Calculated properties

Task: estimate the PBE0 result for rhombohedral sodium lithium niobium oxide (NaLiNb$_2$O$_6$) (R3, #146).
Answer: computed direct band gap 5.60 eV and density ρ 4.55 g cm⁻³

Task: estimate the PBE0 result for trigonal Li$_2$Si$_3$B$_2$O$_{10}$ (P3$_1$21, #152).
Answer: computed direct band gap 8.34 eV and density ρ 2.60 g cm⁻³

Task: estimate the HSE06+D3 result for orthorhombic Cs$_2$NO$_2$Cl (Amm2, #38).
Answer: computed direct band gap 4.81 eV, density ρ 3.87 g cm⁻³ and formation energy ΔE$_{cp}$ relative to the most competing phases 13 meV per atom

Q: What does HSE give for ilmenite CdTiO3 (R-3)?
A: The computed direct band gap is 4.79 eV.
Experiment gives CdTiO3 (R-3) a band gap of 3.98 eV (film, 125.07 nm, UV-Vis transmission).

Task: estimate the HSE result for orthorhombic NbCl$_2$F$_2$ (Immm, #71).
Answer: computed direct band gap 3.07 eV

Task: estimate the HSE result for tetragonal AlKSiO$_4$ (I$\bar{4}$, #82).
Answer: computed direct band gap 6.49 eV

Q: What does r²SCAN give for orthorhombic cesium hafnium rhenium oxide (CsHfReO$_6$) (Imma, #74)?
A: The computed direct band gap is 1.67 eV.

Q: What does HSE give for Sr2GeO4 (Fddd)?
A: The computed direct band gap is 5.35 eV.

Task: estimate the r²SCAN result for rhombohedral potassium copper phosphide (K$_3$Cu$_3$P$_2$) (R$\bar{3}$m, #166).
Answer: computed direct band gap 1.56 eV

Q: What does r2SCAN+U give for rhombohedral calcium chromium fluoride (CaCrF$_6$) (R$\bar{3}$, #148)?
A: The computed direct band gap is 1.25 eV.

Q: What does HSE give for rhombohedral cesium rubidium sodium hydride (CsRb$_3$NaH$_5$) (R3m, #160)?
A: The computed direct band gap is 3.54 eV.

Task: estimate the HSE result for SrSiN2 (P21/c).
Answer: computed direct band gap 4.22 eV
Experimentally, it has an optical gap of 4.2 eV (roughly, at an unstated temperature).

Task: estimate the HSE result for trigonal cesium oxide (Cs$_2$O) (P$\bar{3}$m1, #164).
Answer: computed direct band gap 2.78 eV
Experiment gives Cs2O (R-3m) a smallest direct gap of 2.2 eV (powder, 4.2 K, optical absorption).

Q: What does HSE give for 2H-WTe2 (P63/mmc)?
A: The computed direct band gap is 1.35 eV.

Task: estimate the HSE06+D3 result for TlSbI4 (P21).
Answer: computed direct band gap 2.40 eV, computed E$_{gap}$ with SO coupling 1.97 eV, density ρ 5.73 g cm⁻³ and formation energy ΔE$_{cp}$ relative to the most competing phases 75 meV per atom

Task: estimate the HSE result for TiO(SeO3) (P21/c).
Answer: computed direct band gap 3.98 eV